DFT results

cubic PbHfO₃ (space group Pm3̄m, cubic); hybrid DFT (HSE06); calculated lowest direct bandgap 3.521 eV; vs measured: PbHfO3 (perovskite, Pbam): band gap 3.4 eV (optical measurement)
Ba2TiZrO6 (space group P4/mmm); r²SCANh; calculated lowest direct bandgap 3.527 eV
trigonal AlBNP (space group P3m1, trigonal), under biaxial strain of -2% in the (0001) plane; DFT-PBE; calculated lowest direct bandgap 1.316 eV
rhombohedral Ga₇Te₁₀ (gallium telluride) (space group R32, rhombohedral), external pressure of 6 GPa; HSE06@PBE; calculated lowest direct bandgap 1.505 eV
monoclinic NaAgIn₂S₄ (sodium silver indium sulfide) (space group C2/m, monoclinic), external pressure of 2 GPa; DFT-PBEsol; calculated lowest direct bandgap 1.048 eV
Mg2TeS (space group P-4m2); DFT-PBEsol; calculated lowest direct bandgap 1.683 eV
cubic RbAlO₂ (rubidium aluminum oxide) (space group Fd3̄m, cubic), under biaxial strain of +1.6% in the (111) plane; HSE06@PBE; calculated lowest direct bandgap 4.895 eV
Ga2AlN3 (space group P3m1), -0.8% biaxial strain in the (10-10) plane; HSE06@PBE; calculated lowest direct bandgap 3.756 eV; vs measured: Ga2AlN3 (alloy, P63mc): band gap 4.09 eV (film, photoluminescence peak)
trigonal ordered Hg₀.₅Mg₀.₅S (space group P3m1, trigonal); DFT (r2SCAN); calculated lowest direct bandgap 1.183 eV
cubic Sr₂HfZrO₆ (strontium hafnium zirconium oxide) (space group Fm3̄m, cubic); SCAN; calculated lowest direct bandgap 4.053 eV
monoclinic Ca₂VN₃ (calcium vanadium nitride) (space group C2/c, monoclinic), under biaxial strain of +0.75% in the (001) plane; hybrid DFT (HSE06); calculated lowest direct bandgap 2.870 eV
SbPbPO6 (space group P312), on the lattice of SbPbAsO6; DFT-PBE; calculated lowest direct bandgap 2.331 eV